1. MgSn2O3 (C2/m), -3% biaxial strain in the (001) plane, other dimensions held: HSE06+D3 theoretical E_g^dir 2.493 eV, hole effective mass (harmonic mean over directions) 0.827 m0, E_strain 17.02 meV per atom, ⟨σ_∥⟩ (tension positive) -5.647 GPa
2. monoclinic Mg2MoO5 (#5): LDA theoretical E_g^dir 2.546 eV
3. ScTeCl, sheet: HSE06 theoretical E_g^dir 2.521 eV
4. orthorhombic SeO2 (#26), +1.5% biaxial strain parallel to (100), zero out-of-plane strain: HSE06+D3 theoretical E_g^dir 5.561 eV, median optical transition energy E_med 9.156 eV, E_strain 0.299 meV per atom, ⟨σ_∥⟩ (tension positive) 0.594 GPa
5. Na4UO5 (I4/m), +1.5% uniaxial strain along [001]: MGGAC theoretical E_g^dir 2.275 eV
6. tetragonal Ca2GeO4 (#139), P = 16 GPa: HSE06 theoretical E_g^dir 6.675 eV, hole effective mass (harmonic mean over directions) 1.169 m0
7. SO2 (Aea2): r2SCAN theoretical E_g^dir 3.826 eV
8. tetragonal AuInSnTe4 (#82), cell parameters taken from AgInSnTe4: GW (G0W0 from r2SCAN) theoretical E_g^dir 0.921 eV
9. tetragonal RbCuSi2 (#131): BEEF-vdW theoretical E_g^dir 0.814 eV
10. Sr3Ga2As4 (C2/c), +0.8% biaxial strain in the (100) plane: HSE06 theoretical E_g^dir 1.458 eV, E_strain 0.840 meV per atom, ⟨σ_∥⟩ (tension positive) 0.739 GPa
11. monoclinic Ir2SbAsS2 (#4), under +2.25% shear between [100] and [010]: HSE06 theoretical E_g^dir 2.371 eV, hole effective mass (harmonic mean over directions) 0.436 m0, E_strain 2.583 meV per atom, shear stress component 2.131 GPa
12. PbZrSi2O7 (C2), on the lattice of CaZrSi2O7: PBEsol theoretical E_g^dir 3.798 eV
13. rhombohedral KSbTe2 (#160): HSE06 theoretical E_g^dir 1.727 eV, hole effective mass (harmonic mean over directions) 0.762 m0
14. monoclinic C4H9PO4S (#7), +2% uniaxial deformation along [001]: HSE06+D3(BJ) theoretical E_g^dir 5.438 eV, hole effective mass (harmonic mean over directions) 1.788 m0
15. monoclinic Ga2SeS (#8): DSH (remark: doubtful: the step to a band edge, which was taken from another method's bands, may not hold here) theoretical E_g^dir 3.003 eV
16. monoclinic ZnSb2SeSCl2 (#8): r2SCANh theoretical E_g^dir 2.115 eV, median optical transition energy E_med 4.971 eV
17. Mg2LaTaO6 (R-3), +2% uniaxial strain along [11-20]: r2SCAN theoretical E_g^dir 4.704 eV
18. tetragonal CdPb4Se5 (#139), cell parameters taken from CdSn4Se5: HSE12s theoretical E_g^dir 0.794 eV
19. rhombohedral YRhH6 (#166): HSE06 theoretical E_g^dir 2.972 eV
20. triclinic C10H10Cl2HgN6O2 (#2): DD-RSH-CAM theoretical E_g^dir 6.090 eV
21. trigonal CaCu2Se2 (#164), cell parameters taken from CaCu2S2: HSE06 theoretical E_g^dir 2.318 eV, hole effective mass (harmonic mean over directions) 0.316 m0
22. rhombohedral Hf3ZrS8 (#166): r2SCAN+D3(BJ) theoretical E_g^dir 1.242 eV
23. Ag2C2N2TeSe (P3m1): HSE06 theoretical E_g^dir 2.248 eV
24. hexagonal WO3 (#191): DD-RSH-CAM theoretical E_g^dir 2.780 eV [measured: WO3 (P21/c): smallest direct gap 3.5 eV (direct optical gap, photoelectrochemical)]
25. triclinic C40H60N2O6 (#2), P = 2 GPa: N12-SX theoretical E_g^dir 1.677 eV [measured: C40H60N2O6 (P-1): optical gap 1.91 eV (film, optical absorption)]
26. orthorhombic SrTaNO2 (#46), (001) plane strained biaxially by -4.5%: LAK theoretical E_g^dir 1.464 eV [measured: unstrained SrTaNO2 (perovskite, I4/mcm): optical gap 2.1 eV (powder, 298 K, diffuse reflectance onset)]
27. hexagonal MgCdZnSe3 (#186): HSE12 theoretical E_g^dir 2.429 eV, hole effective mass (harmonic mean over directions) 0.539 m0
28. AgBiS2 (R-3m): HSE06 theoretical E_g^dir 1.877 eV
29. Al3In2As2Sb3 (Cm): HSE06 theoretical E_g^dir 1.278 eV
30. orthorhombic YIn3AlN5 (#44): mTASK theoretical E_g^dir 1.374 eV
31. monoclinic LuS2 (#14), cell parameters taken from GdS2: HSE06 theoretical E_g^dir 2.362 eV
32. monoclinic Be2Si2P3Bi (#5): HSE06 theoretical E_g^dir 1.280 eV, hole effective mass (harmonic mean over directions) 0.343 m0